* RuCoAl2 [I4/mmm], [100] axis strained uniaxially by +1%: PW91 average volume per atom 12.8 Å^3/atom
* WMoTe4, 2D sheet, ε = +6% along the shortest lattice translation, zero transverse strain: PBE computed bandgap 0.81 eV
* InAl4P3As2 [R3m], biaxially strained by +1.6% in the (0001) plane: PBE hole conductivity effective mass (directional harmonic mean) 0.287 m_e, strain energy 5.575 meV per atom, mean biaxial stress (tension positive) 2.393 GPa
* NaGe5 [P-42_1m], [110] axis strained uniaxially by +2%: LDA average volume per atom 20.3 Å^3/atom
* HgZnTe2 [R3m], +4.5% [1-100]/[0001] shear strain: LAK computed direct gap Eg,dir 0.314 eV
* GeSi2 [P3m1], [0001] axis strained uniaxially by -1%: HSE06@PBE computed bandgap 1.00 eV
* HfSiO4 [Cmmm], biaxially strained by +2.4% in the (001) plane: PET-MAD-S 1.6 (machine-learned potential) average volume per atom 10.5 Å^3/atom; vs experimental value: unstrained HfSiO4 (I41/amd): volume = 10.73 Å³/atom (diffraction)
* KNaWCl6 [F-43m]: PBEsol average volume per atom 24.5 Å^3/atom
* Mo2V2S7Se [P3m1]: optB88-vdW magnetic moment 0.13 μB/atom
* VCo2Sn [Fm-3m]: PBE magnetic moment 0.75 μB/atom; vs experimental value: saturation moment per atom = 0.3 μB (L2_1)
* Ge2SiN4 [Imma], biaxially strained by -1% in the (001) plane: PBE unit-cell parameter a 5.678 Å, unit-cell edge length b 5.707 Å, cell length c 8.203 Å, density 5.731 g/cm^3, average distance from each atom to its closest neighbor 1.906 Å, smallest first-neighbour distance of germanium 1.881 Å
* FePtSb [P-62m], at 6 GPa: PBE (remark: doubtful) unit-cell parameter a 7.538 Å
* Ag2GaAlO4 [C2/m], at p = 15 GPa: PBE+D3(BJ) hole conductivity effective mass (directional harmonic mean) 1.094 m_e
* zinc-blende CdS [F-43m], -0.5% biaxial strain in the (001) plane: Stillinger-Weber (force field) average volume per atom 24.7 Å^3/atom; vs experimental value: unstrained CdS (F-43m): volume = 24.81 Å³/atom (diffraction)
* SnWO5 [Pmc2_1]: HSEsol computed direct gap Eg,dir 4.027 eV
* Cd3PSb [Pmm2], biaxially strained by -0.5% in the (001) plane: PBEsol average volume per atom 26.1 Å^3/atom
* 2H-Ag, biaxially strained by -3.6% in the (0001) plane: PET-OMAD-S (machine-learned potential) lowest optical phonon frequency at Γ (imaginary shown as negative) 62.95 cm^-1
* TiMoSi4 [Amm2]: PBE DOS near EF (about ±0.2 eV) 0.618 states/eV per atom
* collapsed tetragonal LaFe2As2: MACE-MPA-0 (machine-learned potential) lowest optical phonon frequency at Γ (imaginary shown as negative) 92.31 cm^-1
* In3GaAs2Bi2 [P-4m2], on the lattice of In3GaAs2Sb2: PBE lowest optical phonon frequency at Γ (imaginary shown as negative) 16.06 cm^-1
* YLuSi2O7 [C2]: SevenNet-0 (machine-learned potential) GH 59.73 GPa, Hill-averaged Young's modulus 157.1 GPa, Poisson's ratio (Hill) 0.315, polycrystalline longitudinal elastic wave velocity vl 6.655 km s⁻¹, vt (polycrystal) 3.457 km s⁻¹, Debye characteristic temperature from elastic data 489.3 K
* LiBSe2 [R3m]: PBE average volume per atom 18.5 Å^3/atom
* HfMo2N3 [P-6m2]: PBEsol average volume per atom 10.4 Å^3/atom
* GaAl2 [P-3m1], biaxially strained by +2.4% in the (0001) plane: BLYP (remark: doubtful: the k-mesh, or the interpolation on it, may be too coarse) average volume per atom 19.1 Å^3/atom